First-principles data

formula & space group & case & experiment & functional & remark & result \\
\hline
BaYPt2 & Amm2, #38 & - & - & DFT (PBEsol) & - & lowest Γ-point phonon frequency excluding acoustic modes (imaginary reported as negative) 56.73 1/cm \\
A15 Fe & Pm-3n & +1.2% biaxial strain in the (001) plane & unstrained Fe (Im-3m): volume = 11.70 Å³/atom (8 K, diffraction) & MACE-MPA-0 (machine-learned potential) & - & atomic volume 11.9 Å³ per atom \\
NbSiAs & P4/nmm, #129 & -2% biaxial strain parallel to (110) & - & DFT (r2SCAN) & - & out-of-plane strain ε_⊥ for the (110) orientation 0.802 % \\
TiCr2Mn & F-43m & - & - & hybrid DFT (HSE06) & - & calculated energy gap 0.00 eV \\
InAlS3 & R3c, #161 & -4.5% uniaxial deformation along [0001] & - & DFT (r2SCAN) & - & lattice constant a 6.391 Å; lattice parameter c 16.16 Å; mass density 4.149 g/cc; average nearest-neighbor distance 2.415 Å; shortest bond length from Al to its first coordination sphere 2.387 Å; longest Al bond length in the first coordination shell 2.475 Å \\
In2GaSb3 & I-4m2 & - & - & PET-OMat-S (machine-learned potential) & without LO-TO splitting & highest-frequency Γ mode without LO–TO splitting 190 1/cm \\
CaLaPdZn2 & Imm2, #44 & +1.2% biaxial strain parallel to (100) & - & DFT (PBEsol) & - & lowest Γ-point phonon frequency excluding acoustic modes (imaginary reported as negative) 75.90 1/cm \\
AgCu2Al & P-6m2, #187 & - & - & PET-OMAD-S (machine-learned potential) & - & atomic volume 13.7 Å³ per atom \\
YCuZn4 & R3m, #160 & - & - & hybrid DFT (HSE06) & - & ΔH_f -0.17 eV per atom \\
La2RhAu & R3m & - & - & PET-MAD-S 1.6 (machine-learned potential) & without LO-TO splitting & highest-frequency Γ mode without LO–TO splitting 134 1/cm \\
Cd3MgSe2Te2 & P3m1, #156 & - & - & hybrid DFT (HSE06) & - & calculated smallest direct gap 1.361 eV \\
Na3LuBr6 & R3 & - & - & HISS+SOC & - & calculated smallest direct gap 6.100 eV \\
ZrS2 & R-3m & - & - & rVV10 & - & lowest Γ-point phonon frequency excluding acoustic modes (imaginary reported as negative) 20.04 1/cm \\
CsBaSb & P4/nmm & - & - & DD-RSH-CAM & - & calculated smallest direct gap 1.776 eV \\
CaB2O4 & Cccm, #66 & - & CaB2O4 (Pbcn): formation enthalpy = -2031 kJ/mol (298 K) & PBEsol+D3(BJ) & doubtful: it includes the strain energy of another functional's geometry & ΔH_f -2.79 eV per atom \\
Be2CdZnSe4 & R3m, #160 & - & - & DD-r²SCANH & - & calculated energy gap 2.95 eV \\